Simulation summary

GGA-PBEsol gives ordered HgS0.5Te0.5 in P-4m2 ((001) in-plane biaxial strain of +0.5%) an energy relative to the unstrained cell of 0.197 meV/atom and a mean in-plane stress, positive in tension of 0.210 GPa.
GGA-PBE gives rhombohedral GeTe ((0001) in-plane biaxial strain of -2.4%) a lowest optical phonon at the zone centre (negative if imaginary) of 110.2 cm⁻¹.
GGA-PBE predicts that ordered Ga0.5In0.5Sb in P3m1 has a bulk modulus of 40 GPa.
GGA-PBE gives AgIn in P4/mmm ((100) in-plane biaxial strain of -1%) a density of states within about 0.2 eV of the Fermi level of 0.332 states/eV per atom, a mean Fermi velocity of 12.03 10⁵ m/s, an energy relative to the unstrained cell of 0.270 meV/atom and a mean in-plane stress, positive in tension of -0.231 GPa.
GGA-PBE predicts that Ba2TiSnO6 in Pmm2 ((001) in-plane biaxial strain of -1.5%) has a volume of 14 Å³/atom.
GGA-PBE predicts that L12 NbZn3 has a density of states within about 0.2 eV of the Fermi level of 0.361 states/eV per atom, a mean Fermi velocity of 5.318 10⁵ m/s, a shear modulus (Hill average) of 72.23 GPa, a Young's modulus (Hill average) of 181.2 GPa, an elastic constant C11 of 193.3 GPa and an elastic constant C12 of 87.77 GPa.
GGA-PBE gives Na3SI in R3m (remark: without LO-TO splitting) a top optical phonon of 304 cm-1.
GGA-PBEsol gives zinc blende HfN ((001) in-plane biaxial strain of -2.4%) a density of 11.37 g/cm³, a mean distance to the nearest neighbour of 2.091 Å, a shortest distance from Hf to its first shell of neighbours of 2.091 Å, a longest distance from Hf to its first shell of neighbours of 2.091 Å and a strain normal to the (001) plane of 2.456 %. In the lab, unstrained HfN (fcc, Fm-3m) shows a density of 13.94 g/cm³.
GGA-PBEsol gives ordered Mg0.5Zn0.5O in P3m1 an energy of formation of -2.1 eV/atom.
GGA-PBE gives Eu3CeO4 in Amm2 (external pressure of 15 GPa) a net moment of 2.9 μB/atom.
r²SCAN gives a 2D sheet of MnI2 a largest spin moment on one atom of 4.491 μB.
GGA-PBE gives NaLiNbO2 in P3m1 (at 10 GPa) a lattice constant a of 2.865 Å, a lattice constant c of 8.002 Å, a density of 4.520 g/cm³, a mean distance to the nearest neighbour of 2.072 Å, a shortest distance from O to its first shell of neighbours of 1.901 Å and a longest distance from O to its first shell of neighbours of 2.248 Å.
rigid-ion Morse (force field) gives ordered Sn0.75Ge0.25O2 in R-3 (remark: without LO-TO splitting) a top optical phonon of 815 cm-1.
GGA-PBE predicts that Pb3ZrTi2O9 in P4mm ((100) in-plane biaxial strain of +1.2%) has a volume of 15 Å³/atom.
LDA predicts that Sn in Pm-3m (starting from the Pm-3m structure) has a volume of 27 Å³/atom. Experimentally, Sn (I41/amd) has a volume of 27.05 Å³/atom (diffraction).
HSE06@PBE predicts that trigonal K2GeF6 (+0.75% uniaxial strain parallel to [0001]) has a calculated smallest direct gap of 8.472 eV.